Calculated properties

With PBEsol, we obtain for AlInN2 (R-3m) (on the lattice of ScInN2) (remark: doubtful) an average high-frequency dielectric constant of 9.160 and an orientationally averaged refractive index in the long-wavelength limit of 3.027.
Calculations on orthorhombic CaFeGa4 intermetallic (Pmma, orthorhombic) with PBE yield an average volume per atom of 18 Å³/atom.
Calculations on trigonal ordered Ga0.75Al0.25Te0.125Se0.875 (P3m1, trigonal) (ε_biax = -1% in the (10-10) plane) with LDA yield a hole eff. mass (directional harmonic avg.) of 0.261 m_0.
Calculations on tetragonal strontium iron tantalum oxide Sr2FeTaO6 (P4/mmm, tetragonal) with SevenNet-l3i5 (machine-learned potential) (remark: without LO-TO splitting) yield a highest optical phonon frequency at Γ of 726 cm⁻¹.
Calculations on hexagonal VMoS2Se2 (P-6m2, hexagonal) with PBE+D3(BJ) yield an average volume per atom of 18 Å³/atom.
Calculations on tetragonal TaRuCo2 intermetallic (P4/mmm, tetragonal) with LDA yield an average volume per atom of 12 Å³/atom.
Calculations on orthorhombic Sb2WO6 (Aea2, orthorhombic) with PBEsol yield an average volume per atom of 14 Å³/atom. As measured, Sb2WO6 (P-1) has a volume of 14.04 Å³/atom (295 K, diffraction).
Calculations on InGa2N3 (Cm) (-3% uniaxial strain along [010]) with PBEsol yield a calculated E_gap of 0.5 eV.
With PBEsol, we obtain for BaTiGa4 (P6/mmm) a calculated E_gap of 0.0 eV.
With LDA, we obtain for Na (I4/mmm) a C13 of 8.64 GPa, a C33 of 10.17 GPa, a C44 of 6.99 GPa and a Poisson's ratio from the Hill-averaged bulk and shear moduli of 0.348. As measured, Na (bcc, Im-3m) has a Poisson's ratio of 0.342.
With PBE, we obtain for tetragonal Hg2ZnSeTe2 (I-4m2, tetragonal) a lattice parameter along the a axis of 4.498 Å, a lattice constant c of 19.16 Å, a D_calc of 6.860 g/cm3 and an average nearest-neighbor distance of 2.711 Å.
With revTPSS, we obtain for W2Mo2GeSi7 (P4mm) a N(E) within ~0.4 eV of E_F of 0.120 states/eV per atom.
Calculations on a two-dimensional (2D) nanosheet of ScSbSeTe2 with LDA (remark: doubtful) yield an EA of 4.1 eV.
Calculations on hexagonal lead germanide PbGe (P6_3mc, hexagonal) with PBEsol yield a D_calc of 7.434 g/cm3, an average nearest-neighbor distance of 2.724 Å, a lattice parameter along the a axis of 4.443 Å, a lattice constant c of 7.313 Å and a smallest separation between any lead atom and another atom of 2.724 Å.
With SevenNet-l3i5+D3(BJ) (machine-learned potential), we obtain for rhombohedral ordered LiGa0.5Al0.5Ge (R3m, rhombohedral) a lowest zone-centre optic mode frequency (negative when imaginary) of 74.88 cm⁻¹.
Calculations on Sr2TiSnO6 (I4/m) (at 6 GPa) with PBE (remark: doubtful) yield a hole eff. mass (directional harmonic avg.) of 1.763 m_0.
Calculations on rhombohedral Ge2SiN4 (R3m, rhombohedral) with GLLB-SC yield a calculated minimum direct band gap of 3.735 eV.
Calculations on monoclinic titanium niobium vanadium oxide Ti2NbVO8 (C2/m, monoclinic) with PBE yield a lattice parameter along the a axis of 9.376 Å, a lattice parameter b of 5.961 Å, a lattice constant c of 4.690 Å, a D_calc of 4.657 g/cm3, an average nearest-neighbor distance of 1.979 Å and a lattice angle β of the conventional cell of 90.61 °.
With PBE, we obtain for orthorhombic AgBiPCl (Pmn2_1, orthorhombic) (+1.5% strain along [100], no Poisson relaxation) a calculated E_gap of 0.7 eV.
Calculations on Hf3Si3N8 (R3) with PBEsol yield an average volume per atom of 11 Å³/atom.
Calculations on GeSi3O8 (Immm) (+6.75% shear strain between [010] and [100]) with PET-OMat-S (machine-learned potential) (remark: without LO-TO splitting) yield a highest optical phonon frequency at Γ of 883 cm⁻¹.
With LDA, we obtain for rhombohedral PbSi5C4Ge2 (R3, rhombohedral) (remark: doubtful: the gap is so narrow that the bands may be inverted) a CBM effective mass of 0.37 m_0.
With PBEsol, we obtain for hexagonal tungsten arsenide WAs2 (P6_3/mmc, hexagonal) an average volume per atom of 19 Å³/atom.
Calculations on L12 TiPt3 (Pm-3m) (-1.2% biaxial strain in the (001) plane) with MACE-MPA-0 (machine-learned potential) (remark: without LO-TO splitting) yield a highest optical phonon frequency at Γ of 192 cm⁻¹.
With MACE-MPA-0 (machine-learned potential), we obtain for NiCuAl2 (P4/mmm) (+1% biaxial strain in the (100) plane) an average volume per atom of 13 Å³/atom.
Calculations on orthorhombic barium hafnium titanium oxide BaHfTi2O7 (Imma, orthorhombic) with LDA yield a hole eff. mass (directional harmonic avg.) of 0.665 m_0.
With PBEsol, we obtain for cubic BaTiO3 (Pm-3m) a lowest zone-centre optic mode frequency (negative when imaginary) of -179.8 cm⁻¹.
Calculations on orthorhombic Nb3AsP2 (Fdd2, orthorhombic) with optB88-vdW yield a calculated E_gap of 0.0 eV.
With PBE, we obtain for orthorhombic FeMnPdNi intermetallic (Pmmm, orthorhombic) a lattice parameter along the a axis of 3.646 Å, a lattice parameter b of 3.787 Å, a lattice constant c of 3.806 Å, a D_calc of 8.718 g/cm3 and an average nearest-neighbor distance of 2.628 Å.
Calculations on tetragonal potassium lanthanum magnesium oxide KLaMg2O4 (P4/mmm, tetragonal) (ε_biax = +1.5% in the (001) plane) with PET-OMat-S (machine-learned potential) yield an average volume per atom of 15 Å³/atom.
Calculations on rhombohedral cadmium tin nitride CdSnN2 (R3m, rhombohedral) with MACE-MPA-0 (machine-learned potential) yield a lowest zone-centre optic mode frequency (negative when imaginary) of 67.86 cm⁻¹.
With LDA, we obtain for orthorhombic cobalt boride CoB (Pnma, orthorhombic) (ε_biax = -2.25% in the (001) plane) (remark: doubtful) a N(E) within ~0.2 eV of E_F of 0.128 states/eV per atom.